First-principles data

Calculations on Ni2AlGe [P4/mmm] with GGA-PBEsol yield a DOS near E_F (about ±0.4 eV) of 0.358 states/eV per atom and a maximum zone-centre phonon frequency ω_max of the modelled cell of 325.2 cm^-1.
Calculations on Ti2CO [P-3m1] with WC yield a DOS near E_F (about ±0.4 eV) of 0.503 states/eV per atom.
With LDA, we obtain for W4AlB [I422] a DOS near E_F (about ±0.4 eV) of 0.624 states/eV per atom.
Calculations on BaSr3Hg4In4 [Pm] (on the lattice of BaSr3Zn4In4) with GGA-PBEsol yield a DOS near E_F (about ±0.4 eV) of 0.476 states/eV per atom.
Calculations on NbSnPt2Se8 [P2/m] with rVV10 yield a DOS near E_F (about ±0.4 eV) of 0.363 states/eV per atom, a Hill shear modulus of 20.39 GPa, a modulus of elasticity (Hill average) of 52.69 GPa and a Poisson's ratio from the Hill-averaged bulk and shear moduli of 0.292.
Calculations on Ba3Sr3Zn2 [Immm] with GGA-PBEsol yield a DOS near E_F (about ±0.4 eV) of 1.090 states/eV per atom, a Hill shear modulus of 10.84 GPa, a modulus of elasticity (Hill average) of 26.20 GPa, a maximum zone-centre phonon frequency ω_max of the modelled cell of 110.6 cm^-1, a mixing enthalpy with respect to P4/mmm Sr3Zn and P4/mmm Ba3Zn of -0.557 meV atom⁻¹ and a Poisson's ratio from the Hill-averaged bulk and shear moduli of 0.208.
Calculations on YRhC2 [C2] with HSE12+SOC yield a DOS near E_F (about ±0.4 eV) of 0.101 states/eV per atom.
Calculations on Mn3Pt [Pm-3m] with HISS yield a DOS near E_F (about ±0.4 eV) of 0.339 states/eV per atom, a spin polarization near E_F of -24.36 % and a highest spin magnetic moment among all atomic sites of 4.459 μB. As measured, it has an ordered moment of 3 μB (for Mn, give or take 0.3, at 77 K, by neutron diffraction, on a powder).
With r²SCAN, we obtain for Hf3ZrMo6Cr2 [R3m] a DOS near E_F (about ±0.4 eV) of 0.592 states/eV per atom.
Calculations on LuSc3In4 [I4/mmm] with HSE yield a DOS near E_F (about ±0.4 eV) of 0.622 states/eV per atom, a Hill shear modulus of 41.47 GPa, a modulus of elasticity (Hill average) of 103.9 GPa, a maximum zone-centre phonon frequency ω_max of the modelled cell of 237.2 cm^-1, a mixing enthalpy with respect to P4/mmm ScIn and P4/mmm LuIn of 10.57 meV atom⁻¹ and a Poisson's ratio from the Hill-averaged bulk and shear moduli of 0.253.
With optB88-vdW, we obtain for ZrMoS4 [Pmmn] (+3.6% [100] uniaxial strain) a DOS near E_F (about ±0.4 eV) of 0.621 states/eV per atom, an energy difference ΔE with respect to the unstrained lattice of 10.63 meV atom⁻¹ and a uniaxial stress σ (positive in tension) of 4.338 GPa.
With r²SCAN, we obtain for CuAgGaAlO4 [I-4] a DOS near E_F (about ±0.4 eV) of 0.490 states/eV per atom and a maximum zone-centre phonon frequency ω_max of the modelled cell of 757.0 cm^-1.
With GGA-PBEsol, we obtain for NiWSe4 [P2/c] a DOS near E_F (about ±0.4 eV) of 0.626 states/eV per atom, a Hill shear modulus of 35.50 GPa, a modulus of elasticity (Hill average) of 95.65 GPa, a Poisson's ratio from the Hill-averaged bulk and shear moduli of 0.347, a longitudinal wave velocity of the polycrystalline aggregate of 4.257 km/s and a transverse sound velocity v_t of the polycrystalline aggregate of 2.059 km/s.
Calculations on ZrNb2ReS8 [P3m1] with rVV10 (remark: doubtful: two programs disagree under rVV10) yield a DOS near E_F (about ±0.4 eV) of 0.572 states/eV per atom.
With GGA-PBEsol, we obtain for Sc2ZrPdPt2 [C2/c] ((001) in-plane biaxial strain of -1%) a DOS near E_F (about ±0.4 eV) of 0.530 states/eV per atom, an energy difference ΔE with respect to the unstrained lattice of 3.006 meV atom⁻¹ and a mean in-plane stress σ_∥ (positive = tensile) of -2.605 GPa.
With WC, we obtain for CuTi2P3 [P-4m2] a DOS near E_F (about ±0.4 eV) of 0.506 states/eV per atom.